{"compound": "HfVGa", "space_group": "No. 129", "method": "r2SCAN", "N(E) within ~0.4 eV of EF [states/eV per atom]": 0.779}
{"compound": "Zr2Pt2GaSb", "space_group": "I-42d", "method": "r2SCAN+rVV10", "average volume per atom [A^3/atom]": 20.5}
{"compound": "Cd8SeTe7", "space_group": "No. 115", "method": "GW (G0W0 from r2SCAN)", "theoretical minimum direct band gap [eV]": 1.323}
{"compound": "Ti4S5Te3", "space_group": "No. 156", "system": "+2.4% uniaxial strain along [11-20], other dimensions held", "method": "rVV10", "theoretical band gap [eV]": 0.00}
{"compound": "Ag2ZnTiS3Te", "space_group": "Cm", "method": "r2SCAN", "⟨d⟩ from the Ti site to its 4 NNs [Å]": 2.373}
{"compound": "AgAl", "space_group": "Cmcm", "method": "r2SCAN", "remark": "doubtful", "Fermi-surface average of vF [10⁵ m/s]": 11.20}
{"compound": "Cu4Si2Te5S", "space_group": "No. 8", "method": "PBEsol", "formation energy [eV/atom]": -0.08}
{"compound": "MgCd3S3Se", "space_group": "No. 6", "method": "r2SCAN", "static dielectric constant": 8.4}
{"compound": "Mn3Pt", "space_group": "No. 194", "method": "r2SCAN+rVV10", "remark": "doubtful: a missing or small moment may come from starting with too little spin, or none", "average volume per atom [A^3/atom]": 11.5, "measured": "Mn3Pt (Pm-3m): volume 14.08 Å³/atom (diffraction)"}
{"compound": "Mo3Te2SSe3", "space_group": "No. 8", "method": "r2SCAN+SOC", "remark": "doubtful", "average electron effective mass [m_0]": 0.62}
{"compound": "Li2GaF5", "space_group": "P4/mmm", "method": "HISS", "theoretical minimum direct band gap [eV]": 8.552}
{"compound": "L21 CeAu2In", "method": "PBEsol+SOC", "maximum local spin moment [μ_B]": 0.429, "magnitude of the largest atomic orbital magnetic moment [μ_B]": 0.355}
{"compound": "IrAsTe", "space_group": "No. 198", "method": "LAK", "average volume per atom [A^3/atom]": 20.6}
{"compound": "half-Heusler ScRhTe", "method": "PBEsol", "remark": "without LO-TO splitting", "ω_max(Γ) [cm-1]": 226}
{"compound": "Na2CaHfTe4", "space_group": "No. 10", "system": "at 8 GPa", "method": "HSE06", "remark": "without LO-TO splitting", "ω_max(Γ) [cm-1]": 255}
{"compound": "TiSi2C3", "space_group": "P3m1", "system": "-2% uniaxial strain along [0001]", "method": "LDA", "theoretical band gap [eV]": 1.22}